| Crystal | Symmetry | Case | Method | Remark | Result | lab value |
|---|---|---|---|---|---|---|
| Al₈CoZr₂ | P4/mmm, no. 123 | - | SCAN | - | volume 16.2 Å³/atom | - |
| Sn₃S₂Se₄ | P3̄m1, no. 164 | - | LDA | without LO-TO splitting | highest zone-center phonon 327 cm-1 | - |
| Zn2SiTe4 | I-42m | - | LAK | - | volume 32.2 Å³/atom | - |
| Mo2GaC MAX phase | P63/mmc | -2% uniaxial strain along [1-100] | PBEsol | without LO-TO splitting | highest zone-center phonon 657 cm-1 | - |
| BiPdBaO₆ | P312, no. 149 | - | r2SCAN | - | density of states within about 0.2 eV of the Fermi level 0.970 states/eV per atom | - |
| rock salt ZrN | - | uniaxial [111] strain of -1.5% | PBEsol | - | density of states within about 0.2 eV of the Fermi level 0.321 states/eV per atom; mean Fermi velocity 10.26 10⁵ m/s; Drude plasma energy (mean over directions) 8.882 eV; Drude plasma energy (in the basal plane) 8.890 eV; Drude plasma energy (along c) 8.865 eV; resistivity times mean free path, ρλ (mean over directions) 6.624 10⁻¹⁶ Ω m² | ZrN (Fm-3m): plasma energy 7.35 eV (film, 295 K, Drude-Lorentz fit to published optical spectra), plasma energy 8.08 eV (film, Drude-Lorentz fit to a published dielectric function), plasma energy 8.07 eV (at room temperature, by spectroscopic ellipsometry, on an epitaxial film) |
| ordered Ga₀.₅Al₀.₅N | P4/nmm, no. 129 | at 2 GPa | PBEsol | - | lowest optical phonon at the zone centre (negative if imaginary) 158.8 cm⁻¹; mean lattice thermal conductivity at 300 K 20.03 W/(m K); lattice thermal conductivity across the c axis at 300 K 22.32 W/(m K); lattice thermal conductivity along the c axis at 300 K 15.45 W/(m K); mean lattice thermal conductivity at 300 K with a single isotope of each element 20.14 W/(m K) | - |
| GaAl2N3 | P4/nmm | at 5 GPa | PET-OMAD-S (machine-learned potential) | - | mean lattice thermal conductivity at 300 K 24.33 W/(m K); lattice thermal conductivity across the c axis at 300 K 26.63 W/(m K); lattice thermal conductivity along the c axis at 300 K 19.72 W/(m K); mean lattice thermal conductivity at 300 K with a single isotope of each element 24.48 W/(m K) | - |
| LaRh2B2N | I4/mmm | - | MACE-MPA-0 (machine-learned potential) | - | shear modulus (Hill average) 86.13 GPa; Young's modulus (Hill average) 225.7 GPa; elastic constant C11 271.0 GPa; elastic constant C12 165.7 GPa; elastic constant C13 133.5 GPa; elastic constant C33 385.2 GPa | - |
| kesterite SnZnCu₂S₄ | - | - | HSE06 | - | lattice constant a 5.454 Å; lattice constant c 10.88 Å; density 4.512 g/cm³; mean distance to the nearest neighbour 2.345 Å; mean distance from Cu to its 4 nearest neighbours 2.334 Å | a = 5.419, c = 10.854 Å (powder, stoichiometric, cooled at 1 K/h), density 4.6 g/cm³ (tetragonal) |
| CsKBrI | R3m | +2% uniaxial strain along [0001], other dimensions held | DD-r2SCANH | - | calculated smallest direct gap 6.491 eV | - |
| SiGe7 | P-4m2 | at 2 GPa | PBEsol | - | lowest optical phonon at the zone centre (negative if imaginary) 63.80 cm⁻¹ | - |
| ordered Sc₀.₆₂₅Ga₀.₃₇₅N | R3̄m, no. 166 | - | r2SCAN | - | hole mass (harmonic mean over directions) 0.674 m_e | - |
| ordered BaYAgSTe₀.₅Se₁.₅ | Cm, no. 8 | - | PBEsol | - | calculated band gap 0.89 eV | - |
| Ti₂Nb₃HfN₆ | P3m1, no. 156 | with the lattice vectors of HfNb₃V₂N₆ | PBEsol | - | resistivity at 300 K 53.7 μΩ cm | - |
| Au₃Rh | Pm3̄m, no. 221 | - | PBEsol | - | bulk modulus 199 GPa | - |
| MgLi₂Br₃Cl | Amm2, no. 38 | - | r2SCAN | - | electron effective mass 0.36 m_e | - |
| AgAlSe2 | P-4m2 | - | PET-MAD-S 1.6 (machine-learned potential) | - | formation energy -0.71 eV/atom | - |
| ordered GeS₁.₅Se₀.₅ | P1, no. 1 | - | r2SCAN+D3(BJ) | - | highest zone-centre vibration of the computed cell 440.5 cm⁻¹ | - |
| α-NSe | - | - | r2SCAN+D3(BJ) | - | lowest optical phonon at the zone centre (negative if imaginary) 37.23 cm⁻¹ | - |
| Cu₂TiPt | Cmmm, no. 65 | - | HISS | without LO-TO splitting | highest zone-center phonon 249 cm-1 | - |
| Fe₅Zr | F4̄3m, no. 216 | at 5 GPa | HISS | - | density of states within about 0.2 eV of the Fermi level 0.150 states/eV per atom; spin polarisation near the Fermi level 47.77 %; largest spin moment on one atom 3.204 μB | - |
| LaHTeSe | Pm, no. 6 | - | HSE06+D3 | - | mean distance from the La site to its first shell of neighbours 3.201 Å | - |
| W₅Ti₄ | P3̄m1, no. 164 | - | PBEsol | - | volume 15.6 Å³/atom | - |
| ScRb₂CsP₂O₈ | P3̄m1, no. 164 | - | PBEsol | - | lowest optical phonon at the zone centre (negative if imaginary) 38.69 cm⁻¹; mean electronic relative permittivity 3.115; long-wavelength refractive index (mean over directions) 1.765; birefringence (extraordinary less ordinary index) -0.056 | - |
| BaNa₂SiS₄ | I4̄2m, no. 121 | - | HISS | - | calculated band gap 4.41 eV | - |
| ordered InAl₀.₅Ga₀.₅BP₃ | P1, no. 1 | - | optB88-vdW | doubtful: it includes the strain energy of another functional's geometry | formation energy -0.24 eV/atom | - |
| TaNb3V2C3 | P3m1 | - | r2SCAN | - | density of states within about 0.2 eV of the Fermi level 0.382 states/eV per atom | - |
| BaSbAs | P3m1 | - | optB88-vdW | - | lowest optical phonon at the zone centre (negative if imaginary) 76.00 cm⁻¹ | - |
| Al4CSO3 | Cmc21 | - | DD-RSH-CAM | - | calculated band gap 6.29 eV | - |
| AlCa₃N | Pm3̄m, no. 221 | - | HSE06 | without LO-TO splitting | highest zone-center phonon 294 cm-1 | - |
| InZn₃ScO₆ | R3m, no. 160 | at 4 GPa | r2SCAN | - | static dielectric constant 11.3 | - |